orthorhombic SrZrO3 (Pnma), ε_[100] = +2.4%, uniaxial by DFT-PBEsol → mean atomic volume 13.8 Å^3/atom [measured: unstrained SrZrO3 (Pnma): volume 13.79 Å³/atom (diffraction)]
CoPSe (P21/c) by DFT-r2SCAN → mean atomic volume 14.9 Å^3/atom
SrMg2Ti2O7 (P1) by DFT-PBEsol (remark: doubtful: it relaxed to a cell whose proportions differ from the given one's by over 8%) → mean atomic volume 11.1 Å^3/atom
L12 TiPd3, ε_[111] = -1.2%, uniaxial by DFT-HSE06 → mean atomic volume 14.6 Å^3/atom [measured: unstrained TiPd3 (Pm-3m): volume 13.94 Å³/atom (diffraction)]
Ca2PdGa3Al4 (P-4m2) by DFT-r2SCAN → mean atomic volume 19.4 Å^3/atom
rock salt GaTe, at a pressure of 4 GPa by HISS → mean atomic volume 23.3 Å^3/atom [measured: GaTe (C2/m) at ambient pressure: volume 29.94 Å³/atom (diffraction)]
C8H18N2Te4 (C2/m), (100) plane strained biaxially by -0.75% by r2SCAN+D3(BJ) → mean atomic volume 13.8 Å^3/atom
Sc3AlO (Pm-3m), +1.5% biaxial strain in the (111) plane by DFT-PBEsol → mean atomic volume 16.7 Å^3/atom
Ag7Cu3 (C2/m), at a pressure of 12 GPa by DFT-HSE06 → mean atomic volume 14.6 Å^3/atom
MgZn3Se2Te2 (P3m1) by DFT-r2SCAN → mean atomic volume 26.8 Å^3/atom
InB3As4 (Cm) by MS1 → mean atomic volume 23.3 Å^3/atom
AgAu2Pb (Cmc21), -0.75% biaxial strain in the (100) plane by DFT-PBEsol → mean atomic volume 20.0 Å^3/atom
TiNbMo2O6 (R3) by DFT-r2SCAN → mean atomic volume 11.1 Å^3/atom
Nb2Sn3S2Se8 (P3m1) by rev-vdW-DF2 → mean atomic volume 23.9 Å^3/atom
SO3 (P-421c), at a pressure of 2 GPa by r2SCAN+D3(BJ) → mean atomic volume 12.0 Å^3/atom [measured: SO3 (Pna21) at ambient pressure: volume 14.34 Å³/atom (diffraction)]
Ti3SbO2 (P-3m1), at a pressure of 12 GPa by SOGGA11 → mean atomic volume 12.4 Å^3/atom
hexagonal-diamond Ge, (11-20) plane strained biaxially by +3% by PET-OMAD-S (machine-learned potential) → mean atomic volume 23.9 Å^3/atom [measured: unstrained Ge (Fd-3m): volume 22.63 Å³/atom (298 K, diffraction)]
Ge7S5SeTe (R3m) by DFT-r2SCAN → mean atomic volume 22.5 Å^3/atom
Mn2Ag5Ga (Pbam) by PET-OMat-S (machine-learned potential) (remark: not the ground state) → mean atomic volume 17.0 Å^3/atom
Mn2NiGe (P4/mmm) by PET-OMat-S (machine-learned potential) → mean atomic volume 12.3 Å^3/atom
POI3 (Pmn21), +1.5% uniaxial strain along [001] by HSE06+D3 → mean atomic volume 41.3 Å^3/atom
Cu6In2BiSb (P-6m2) by OFR2 → mean atomic volume 17.6 Å^3/atom
Ti4Mn2Rh4Au2Al3Ga (Fmm2), ε_[010] = -1.5%, uniaxial by DFT-PBEsol → mean atomic volume 13.9 Å^3/atom
Zr4PtCu (I422) by DFT-r2SCAN → mean atomic volume 19.7 Å^3/atom